First-principles data

## LiSr2AuO4 [P4/mmm]
DFT (LDA) results
volume: 13.3 Å³ per atom

## Co2Pd2Cu3 [Imm2], +1% uniaxial strain along [100]
MACE-MPA-0 (machine-learned potential) results
energy relative to the unstrained cell: 0.581 meV/atom
uniaxial stress, positive in tension: 1.439 GPa

## shcherbinaite (V2O5), +2.25% shear strain between [010] and [001]
revPBE0 results
calculated smallest direct gap: 4.348 eV
experiment: unstrained V2O5 (Pmmn): smallest direct gap 2.3 eV (powder, diffuse reflectance)

## Sr2Au2Bi [Cmmm]
MACE-MPA-0 (machine-learned potential) results
bulk modulus: 36 GPa

## WTa2S4Se2 [P-6m2]
rev-vdW-DF2 results
volume: 20.2 Å³ per atom

## Cd2GeO4 [Pbam]
DFT (LDA) results
hole mass (harmonic mean over directions): 2.055 m_e

## Ti2IrAl5 [C2/m]
HISS results
bulk modulus: 147 GPa

## Rb2SCl4Br2 [I4/mmm]
DFT-PBEsol results
hole mass (harmonic mean over directions): 1.467 m_e
shear modulus (Hill average): 7.89 GPa
Young's modulus (Hill average): 19.93 GPa
elastic constant C11: 25.33 GPa
elastic constant C12: 6.71 GPa

## FePdTi2 [P4/mmm]
vdW-DF-cx results
magnetic moment: 0.08 μB per atom

## C18H12N2Se2 [P-1], at 2 GPa
r2SCAN+D3(BJ) results
volume: 9.5 Å³ per atom

## FeRhIr4 [Amm2]
DFT (r2SCAN) results
volume: 13.9 Å³ per atom

## Hf2Zr2NbS10 [P3m1], +0.5% biaxial strain in the (0001) plane
HSE06+D3(BJ) results
calculated band gap: 0.00 eV